First-principles data

r2SCAN predicts that NbMoN2 (#187) (sheared by +6.75% between the [0001] and [1-100] axes) has a DOS within ~0.2 eV of EF of 0.400 states/eV per atom, a ΔE vs. the undeformed cell of 39.07 meV per atom and a stress in shear of 17.66 GPa.
PBEsol predicts that SrCaMn2O5 (#47) has a DOS within ~0.2 eV of EF of 0.122 states/eV per atom and a spin polarization near the Fermi level of 39.25 %.
r2SCAN predicts that L12 TaCo3 has a DOS within ~0.2 eV of EF of 0.706 states/eV per atom and a ⟨vF⟩ of 3.024 10⁵ m/s.
PBEsol predicts that MnInAl (#69) ((010) biaxial strain, ε = -2.4%) has a DOS within ~0.2 eV of EF of 0.571 states/eV per atom, a spin polarization near the Fermi level of -8.05 %, a largest atomic spin magnetic moment of 1.525 μB, a ΔE vs. the undeformed cell of 10.41 meV per atom and a ⟨σ∥⟩ (tension positive) of -4.082 GPa.
PBE predicts that MnFe3 (#187) has a DOS within ~0.2 eV of EF of 1.202 states/eV per atom and a ⟨vF⟩ of 3.203 10⁵ m/s.
PBEsol gives L11 NiCu (uniaxial [0001] strain of +1.5%) (remark: doubtful) a DOS within ~0.2 eV of EF of 0.833 states/eV per atom and a spin polarization near the Fermi level of -15.01 %.
r2SCAN predicts that Hf2ZrNiSi4 (#6) (uniaxial [010] strain of +1%) has a DOS within ~0.2 eV of EF of 0.459 states/eV per atom, a ΔE vs. the undeformed cell of 0.603 meV per atom and a σ_uniaxial (tensile > 0) of 1.404 GPa.
LDA predicts that Ta2ZnSn (#47) ((001) biaxial strain, ε = -0.8%) has a DOS within ~0.2 eV of EF of 0.547 states/eV per atom.
LAK predicts that double perovskite Sr2CrMoO6 (#225) (remark: doubtful) has a DOS within ~0.2 eV of EF of 0.237 states/eV per atom, a spin polarization near the Fermi level of -100 % and a largest atomic spin magnetic moment of 2.619 μB.
PBE predicts that Li2RhAl (#216) (lattice parameters set to Li2RhGa values) has a DOS within ~0.2 eV of EF of 0.325 states/eV per atom and a ⟨vF⟩ of 7.936 10⁵ m/s.
PBE gives AuCuGe2 (#164) ((10-10) biaxial strain, ε = +1%) a DOS within ~0.2 eV of EF of 0.362 states/eV per atom, a ⟨vF⟩ of 9.790 10⁵ m/s, a ΔE vs. the undeformed cell of 1.064 meV per atom and a ⟨σ∥⟩ (tension positive) of 1.111 GPa.
PBE predicts that CeCuZn (#44) has a DOS within ~0.2 eV of EF of 2.061 states/eV per atom and a spin polarization near the Fermi level of 59.16 %.
r2SCAN predicts that W2C (#162) has a DOS within ~0.2 eV of EF of 0.535 states/eV per atom.
LDA gives PtCoB2 (#119) a DOS within ~0.2 eV of EF of 0.269 states/eV per atom.
LDA predicts that PbZnSSe (#123) has a DOS within ~0.2 eV of EF of 0.227 states/eV per atom and a ⟨vF⟩ of 6.906 10⁵ m/s.
rSCAN predicts that ScIn2P2Bi (#187) has a DOS within ~0.2 eV of EF of 0.558 states/eV per atom.
PBE gives an isolated sheet of NbMoSe4 (under an in-plane biaxial strain of -1.6%) a DOS within ~0.2 eV of EF of 0.718 states/eV per atom, a ΔE vs. the undeformed cell of 6.560 meV per atom and an average in-plane stress (tensile positive) of -1.796 N/m.
LAK predicts that Nb2CP MAX phase has a DOS within ~0.2 eV of EF of 0.328 states/eV per atom.
PBE gives Cd2HfSnO6 (#123) (lattice parameters set to Sr2HfSnO6 values) (remark: doubtful) a DOS within ~0.2 eV of EF of 0.068 states/eV per atom.
In the lab, unstrained CrAs (orthorhombic MnP-type, Pnma) shows an ordered moment of 1.7 μB (powder, for Cr, neutron diffraction). PBE gives CrAs (#62) ((100) biaxial strain, ε = -0.8%) a DOS within ~0.2 eV of EF of 0.491 states/eV per atom, a spin polarization near the Fermi level of -8.56 % and a largest atomic spin magnetic moment of 2.316 μB.
PBEsol gives RuCoNi2 (#160) a DOS within ~0.2 eV of EF of 1.345 states/eV per atom, a spin polarization near the Fermi level of -22.91 % and a largest atomic spin magnetic moment of 1.654 μB.
PBE+D3 gives Na2PbSiO4 (#47) a DOS within ~0.2 eV of EF of 0.197 states/eV per atom.
LDA gives ZrTa4C5 (C2/m) (+1.2% biaxial strain in the (001) plane) a DOS within ~0.2 eV of EF of 0.296 states/eV per atom.
PBE predicts that Pd2ZnBi (#225) (lattice parameters set to Pd2AgBi values) has a DOS within ~0.2 eV of EF of 0.312 states/eV per atom, a ⟨vF⟩ of 7.462 10⁵ m/s, a G_Hill of 14.73 GPa, a Young's modulus (Voigt–Reuss–Hill average) of 41.98 GPa, a c11 of 108.8 GPa and a c12 of 85.50 GPa.
PBEsol predicts that WMoCuAl5 (P4/mmm) has a DOS within ~0.2 eV of EF of 0.125 states/eV per atom.
vdW-DF-cx gives AlB2-type MoB2 a DOS within ~0.2 eV of EF of 0.490 states/eV per atom and a ⟨vF⟩ of 6.506 10⁵ m/s.
PBE gives CsCl-type TiAl a DOS within ~0.2 eV of EF of 1.162 states/eV per atom and a ⟨vF⟩ of 2.713 10⁵ m/s.
rev-vdW-DF2 predicts that WVSeTe3 (#156) (remark: doubtful) has a DOS within ~0.2 eV of EF of 0.284 states/eV per atom and a spin polarization near the Fermi level of -13.09 %.
AM05 predicts that SnGeSi (#44) has a DOS within ~0.2 eV of EF of 0.073 states/eV per atom.
r2SCAN gives Cd2NF (R-3m) (+0.5% uniaxial strain along [0001]) a DOS within ~0.2 eV of EF of 0.125 states/eV per atom.
PBEsol gives NiRhAl2 (#123) (under 12 GPa pressure) a DOS within ~0.2 eV of EF of 0.388 states/eV per atom.
When Ru (P63/mmc) is measured, the shear modulus is 172.6 GPa and the Young's modulus is 411.88 GPa. r2SCAN+rVV10 gives Ru (Fm-3m) a DOS within ~0.2 eV of EF of 1.029 states/eV per atom, a ⟨vF⟩ of 7.118 10⁵ m/s, a G_Hill of 196.2 GPa, a Young's modulus (Voigt–Reuss–Hill average) of 493.9 GPa, a c11 of 511.3 GPa and a c12 of 256.1 GPa.